Simulation summary

According to PET-OMat-S (machine-learned potential), In2AlMgSr2 (P1, #1) has a volume per atom of 29 Å^3/atom.

According to MACE-MPA-0 (machine-learned potential), In3ZnLaBa (P3m1, #156) has a volume per atom of 30 Å^3/atom.

At the DFT-r2SCAN level, YNa2SbSe4 (P2/m, #10) shows a volume per atom of 26 Å^3/atom.

At the DFT-r2SCAN level, SiSeS (I2_12_12_1, #24) shows a volume per atom of 24 Å^3/atom.

Experiment gives FeB2 (P6/mmm) a volume of 8.12 Å³/atom (diffraction). At the DFT (LDA) level, FeB2 (P6/mmm, #191) shows a volume per atom of 7 Å^3/atom.

According to DFT-PBEsol, GaIn2AsSb2 (P-4m2, #115) has a volume per atom of 30 Å^3/atom.

At the SOGGA level, TiTaGe2Si2 (C2/m, #12) shows a volume per atom of 15 Å^3/atom.

According to DFT (LDA), Ge2SnS2Te (P3m1, #156) has a volume per atom of 22 Å^3/atom.

According to vdW-DF3-opt2, Ba2Zn4Al2SiGe (Amm2) has a volume per atom of 21 Å^3/atom.

At the PET-MAD-S 1.6 (machine-learned potential) level, Al2AuAgO4 (P-6m2, #187) (at 10 GPa) shows a volume per atom of 11 Å^3/atom.

At the DFT-PBEsol level, LiAgIn2Se3S (P1) shows a volume per atom of 26 Å^3/atom.

According to BEEF-vdW, HfSnO4 (I41/amd) has a volume per atom of 13 Å^3/atom.

According to DFT-HSE06, Sn2AgTi6 (P-62m, #189) has a volume per atom of 18 Å^3/atom.

According to DFT-r2SCAN, ordered Hf0.5Zr0.5GeAs (P4mm, #99) has a volume per atom of 19 Å^3/atom.

At the optB88-vdW level, K3ClBr2 (P-3m1, #164) (at 1 GPa) shows a volume per atom of 32 Å^3/atom.

At the DFT-PBEsol level, Sc3YO (Pm-3m) (at 0.5 GPa) shows a volume per atom of 19 Å^3/atom.

When MgCl2 (R-3m) is measured, the volume is 21.88 Å³/atom (diffraction). According to optPBE-vdW, α-MgCl2 (R-3m) has a volume per atom of 23 Å^3/atom.

At the DFT (LDA) level, ordered GeS0.5Se0.5 (R-3m, #166) shows a volume per atom of 20 Å^3/atom.

Measurements on unstrained BaTiO3 (P4mm) find a volume of 12.86 Å³/atom (diffraction). At the DFT-r2SCAN level, tetragonal BaTiO3 (P4mm) (-1.6% biaxial strain in the (110) plane) shows a volume per atom of 13 Å^3/atom.

According to DFT-HSE06, Ti3Si (Cmcm) has a volume per atom of 15 Å^3/atom.

At the DFT-r2SCAN level, Ta3Si4 (I4/mmm, #139) shows a volume per atom of 15 Å^3/atom.

According to DFT-r2SCAN, PdAlTe4 (C2/m) has a volume per atom of 26 Å^3/atom.

In experiments on Pd3Ti (Pm-3m), the volume is 13.94 Å³/atom (diffraction). According to WC, L12 Pd3Ti has a volume per atom of 14 Å^3/atom.

According to PET-OMat-S (machine-learned potential), Y10PN (P2/m) (+3% biaxial strain in the (001) plane) has a volume per atom of 30 Å^3/atom.